{"compound": "Ga6PAs5", "space_group": "P3m1", "method": "SCAN", "theoretical largest gap near EF [eV]": 0.840, "theoretical E_LUMO − E_HOMO [eV]": 0.840}
{"compound": "Hg2AsI", "space_group": "R3m", "method": "DFT-LDA", "lattice parameter a [Å]": 4.437, "c [Å]": 22.33}
{"compound": "InBP2", "space_group": "R3m", "system": "(11-20) surface, 3.7 Å film", "method": "revPBE+D3(BJ)", "electron affinity [eV]": 4.1}
{"compound": "CuC2N2S2", "space_group": "P-1", "method": "PBE+D3(BJ)", "remark": "not the ground state; doubtful: the run may have ended in a false, metastable or unconverged electronic or spin state", "density of states within about 0.2 eV of the Fermi energy [states/eV per atom]": 0.488}
{"compound": "Ge2STe", "space_group": "Cm", "system": "neutral S vacancy, 36-atom cell, from the pure elements", "method": "DFT (PBE)", "remark": "doubtful: it includes the strain energy of another functional's geometry", "formation energy E_f [eV]": 1.7}
{"compound": "LiAgGa2Te4", "space_group": "I-4", "method": "DFT (PBEsol)", "cell volume per atom [Å³ per atom]": 30}
{"compound": "MoSeTe", "space_group": "Pmma", "system": "In incorporated on the Mo sublattice (next to 2 Se and 4 Te), site fraction 1/8", "method": "PBE+D3(BJ)", "lattice parameter a [Å]": 13.48, "length of lattice vector b [Å]": 3.354, "c [Å]": 5.963, "average distance from the dopant site to its 6 nearest neighbors [Å]": 2.861, "relative variation of the volume per atom [%]": 2.574}
{"compound": "fluorite-type strontium difluoride(110) surface", "system": "8.2 Å thick layer", "method": "DFT (PBEsol)", "electron affinity [eV]": 1.0}
{"compound": "TaVO5(010) surface", "space_group": "P21/m", "system": "9.3 Å thick layer", "method": "vdW-DF2", "theoretical smallest direct gap [eV]": 1.137}
{"compound": "KNiFeAs2(100) surface", "space_group": "I-4m2", "system": "5.7 Å thick layer", "method": "MACE-MPA-0 (machine-learned potential)", "surface formation energy [J m⁻²]": 0.8}
{"compound": "wurtzite aluminium nitride(10-10) surface", "system": "10.8 Å thick layer", "method": "PBEsol+D3(BJ)", "ionization potential (IP) [eV]": 5.7, "expt.": "AlN (P63mc): ionisation energy = 9.5 eV (air-exposed epitaxial film, unchanged after sputter and anneal, synchrotron ARUPS)"}
{"compound": "WMoS3Se", "system": "Sc substituting for Mo in a sheet, 25% Sc", "method": "SCAN", "remark": "doubtful", "electron affinity [eV]": 5.8}
{"compound": "Au2Cu", "space_group": "P-3m1", "system": "neutral interstitial H atom, 27-atom cell, Au-rich growth conditions", "method": "DFT (PBE)", "formation energy E_f [eV]": 0.5}
{"compound": "In2Al2PAs3", "space_group": "R3m", "system": "neutral missing In atom (next to 1 As and 3 P), 32-atom supercell", "method": "DFT-LDA", "mean outward displacement of first-shell atoms from the defect site [Å]": -0.228, "largest displacement of a host atom [Å]": 0.253}
{"compound": "TaWMo2Si8", "space_group": "Pmmm", "method": "r2SCAN meta-GGA", "lattice parameter a [Å]": 3.215, "length of lattice vector b [Å]": 6.454, "c [Å]": 7.903}
{"compound": "GeS", "space_group": "R3m", "system": "(11-20) surface, 7.5 Å film", "method": "DFT (PBEsol)", "ionization potential (IP) [eV]": 4.9, "expt.": "GeS (orthorhombic (GeS-type, Pnma)): ionisation energy = 5.7 eV (photoemission)"}